Calculated properties

CsGaS$_3$ (cesium gallium sulfide) [P2$_1$/c, no. 14], Sn replacing Ga, substituted fraction x = 1/8 | DFT-HSE06 | theoretical widest gap near the Fermi level 1.226 eV | theoretical gap between filled and empty levels 1.108 eV | net spin moment of the cell 1 μB | largest spin moment on one atom 0.170 μB [lab value: CsGaS3 (P21/c): optical gap 2.78 eV (at an unstated temperature, by diffuse reflectance spectroscopy, on a powder)]
InAl$_7$As$_7$Sb [Cm, no. 8] | TASK | theoretical widest gap near the Fermi level 2.086 eV | theoretical gap between filled and empty levels 2.086 eV
Ti$_2$Si$_3$C$_5$ [I$\bar{4}$m2, no. 119], Ge replacing C (next to 2 Si and 2 Ti), substituted fraction x = 1/25 | DFT (LDA) | theoretical widest gap near the Fermi level 0.407 eV | theoretical gap between filled and empty levels 0.407 eV
ScZnCrO$_4$ (scandium zinc chromium oxide) [Imma, no. 74], neutral vacancy on the Zn sublattice, periodic cell with 28 atoms | SOGGA | theoretical widest gap near the Fermi level 1.184 eV | theoretical gap between filled and empty levels 0.000 eV
Mn2InTaO6 [R3], Tl substituting for In, 1 in 4 | r2SCAN0 | theoretical widest gap near the Fermi level 3.968 eV | theoretical gap between filled and empty levels 3.968 eV | net spin moment of the cell 0.000 μB | largest spin moment on one atom 4.435 μB
4H-zinc sulfide, Sb replacing S (site 2 of 2), substituted fraction x = 1/16 | DD-r2SCANH (remark: doubtful) | theoretical widest gap near the Fermi level 1.938 eV | net spin moment of the cell 0.000 μB | largest spin moment on one atom 0.000 μB [lab value: undoped ZnS (4H, P63mc): band gap 3.85 eV]
Pb$_4$SnS$_2$Se$_3$ [R3m, no. 160], Bi replacing Se (site 3 of 3), substituted fraction x = 1/12 | DFT-HSE06 | theoretical widest gap near the Fermi level 0.322 eV | theoretical gap between filled and empty levels 0.000 eV
Pb$_4$S$_2$SeTe [P4mm, no. 99] | DFT-PBEsol | theoretical widest gap near the Fermi level 0.260 eV | theoretical gap between filled and empty levels 0.260 eV
scheelite-type ScVO4 [I41/a] | DFT-HSE06 | theoretical widest gap near the Fermi level 3.978 eV | theoretical gap between filled and empty levels 3.978 eV [lab value: ScVO4 (I41/amd): optical gap 3.49 eV (77 K, lowest band of the luminescence excitation spectrum)]
Ga$_3$AlAs$_4$ (gallium aluminum arsenide) [P$\bar{4}$m2, no. 115] | DFT-HSE06 (remark: doubtful: differences from other cells or methods may come from unequal k-meshes, smearings or other settings) | theoretical widest gap near the Fermi level 1.708 eV [lab value: Ga0.75Al0.25As (alloy, F-43m): band gap 1.81 eV (film, 300 K, direct, reflectivity)]
Hg3ZnSeTe3 [R3m] | revPBE0 | theoretical widest gap near the Fermi level 0.674 eV | theoretical gap between filled and empty levels 0.674 eV
Ga$_5$Al$_3$P$_8$ (gallium aluminum phosphide) [Pm, no. 6] | DFT-HSE06 | theoretical widest gap near the Fermi level 2.235 eV | theoretical gap between filled and empty levels 2.235 eV
Mg$_2$AgAlTe$_4$ (magnesium silver aluminum telluride) [I$\bar{4}$2m, no. 121], Sb replacing Te, substituted fraction x = 1/20 | DFT-HSE06 | theoretical widest gap near the Fermi level 1.461 eV | theoretical gap between filled and empty levels 0.959 eV | net spin moment of the cell 1 μB | largest spin moment on one atom 0.392 μB
Ga3Al5P8 [R3m], neutral Al-on-P antisite (site 7 of 8), 48-atom cell | HLE16 | theoretical widest gap near the Fermi level 1.320 eV | theoretical gap between filled and empty levels 0.000 eV
Cd$_5$S$_2$Se$_3$ [I$\bar{4}$m2, no. 119], neutral vacancy on the Cd sublattice (next to 4 Se), periodic cell with 30 atoms | DFT-HSE06 (remark: doubtful: the run may have ended in a false, metastable or unconverged electronic or spin state) | theoretical widest gap near the Fermi level 1.644 eV
GaBAs$_2$ [Fmm2, no. 42], neutral antisite Ga on the B sublattice (site 1 of 2), periodic cell with 32 atoms | DSH | theoretical widest gap near the Fermi level 1.257 eV | theoretical gap between filled and empty levels 1.257 eV
Pb$_2$HfTiO$_6$ (lead hafnium titanium oxide) [Cm, no. 8], neutral vacancy on the Pb sublattice (site 2 of 2), periodic cell with 30 atoms | HLE17 | theoretical widest gap near the Fermi level 2.780 eV | theoretical gap between filled and empty levels 0.000 eV
stannite Cu$_2$CdGeTe$_4$, Au replacing Cu, 25% Au substitution | DFT-HSE06 (remark: doubtful) | theoretical widest gap near the Fermi level 0.462 eV
hexagonal yttrium indium oxide [P6$_3$cm, no. 185], Pb replacing Y (site 2 of 2), substituted fraction x = 1/6 | DFT-HSE06 (remark: doubtful) | theoretical widest gap near the Fermi level 1.362 eV [lab value: undoped YInO3 (P63cm): band gap 3.8 eV (powder, diffuse reflectance edge)]
Zn$_8$SSe$_7$ [P1, no. 1], neutral vacancy on the Zn sublattice (site 4 of 6), periodic cell with 32 atoms | DFT-r2SCAN (remark: doubtful: the moment doesn't fit the electron count, so bands are partly filled on this k-mesh) | theoretical widest gap near the Fermi level 1.979 eV | theoretical gap between filled and empty levels 0.000 eV
Ba2ScBiO6 [R-3], neutral Li interstitial, 30-atom cell | optPBE-vdW (remark: doubtful: the moment doesn't fit the electron count, so bands are partly filled on this k-mesh) | theoretical widest gap near the Fermi level 1.741 eV | theoretical gap between filled and empty levels 0.000 eV
CdSn2S3 [Imm2], neutral S vacancy (4-fold site), 30-atom cell | DD-PBE0 | theoretical widest gap near the Fermi level 1.207 eV | theoretical gap between filled and empty levels 1.207 eV
SrLaAgS2Te [Cmcm], Bi substituting for Te, 25% Bi | DFT-HSE06 (remark: doubtful: a missing or small moment may come from starting with too little spin, or none) | theoretical widest gap near the Fermi level 0.735 eV | net spin moment of the cell 0.000 μB | largest spin moment on one atom 0.000 μB
KCrS$_2$ (potassium chromium disulfide) [R3m, no. 160], Sn replacing Cr, substituted fraction x = 1/7 | DFT-r2SCAN | theoretical widest gap near the Fermi level 1.236 eV | theoretical gap between filled and empty levels 0.544 eV
Cs$_2$K$_2$HgSb$_2$ (cesium potassium mercury antimonide) [R$\bar{3}$m, no. 166], Ag replacing Hg, substituted fraction x = 1/4 | DFT-HSE06 | theoretical widest gap near the Fermi level 0.833 eV | net spin moment of the cell 1 μB | largest spin moment on one atom 0.237 μB
PNO [I212121], As substituting for P, 1 in 12 | DFT-HSE06 | theoretical widest gap near the Fermi level 5.939 eV | theoretical gap between filled and empty levels 5.939 eV
Sb$_2$Te$_3$ (antimony telluride), Pb replacing Sb in a sheet, 12.5% Pb substitution | DFT-PBEsol | theoretical widest gap near the Fermi level 0.664 eV | theoretical gap between filled and empty levels 0.000 eV
Sc$_6$TeO$_{12}$ [R$\bar{3}$, no. 148], Pb replacing Sc, substituted fraction x = 1/12 | DD-r2SCANH | theoretical widest gap near the Fermi level 2.174 eV | theoretical gap between filled and empty levels 1.809 eV | net spin moment of the cell 1 μB | largest spin moment on one atom 0.331 μB
Be$_3$CdZn$_3$S$_7$ (beryllium cadmium zinc sulfide) [R3m, no. 160], neutral vacancy on the Zn sublattice (site 2 of 3), periodic cell with 42 atoms | PBEsol0 (remark: doubtful: the moment doesn't fit the electron count, so bands are partly filled on this k-mesh) | theoretical widest gap near the Fermi level 2.889 eV | theoretical gap between filled and empty levels 0.000 eV | net spin moment of the cell 1 μB | largest spin moment on one atom 0.451 μB
BaHAt [P4/nmm, no. 129], neutral Ba self-interstitial, periodic cell with 24 atoms | DFT-r2SCAN | theoretical widest gap near the Fermi level 2.512 eV | theoretical gap between filled and empty levels 0.000 eV
Mg2CoWO6 [R3], neutral W vacancy, 40-atom cell | HSE03 | theoretical widest gap near the Fermi level 1.546 eV | theoretical gap between filled and empty levels 1.546 eV | net spin moment of the cell 12 μB | largest spin moment on one atom 2.664 μB
FeSeO$_4$ (iron(II) selenate) [Pmn2$_1$, no. 31], N replacing O (site 1 of 3), 3.12% N substitution | DFT-r2SCAN (remark: not the ground state) | theoretical widest gap near the Fermi level 1.011 eV | theoretical gap between filled and empty levels 0.020 eV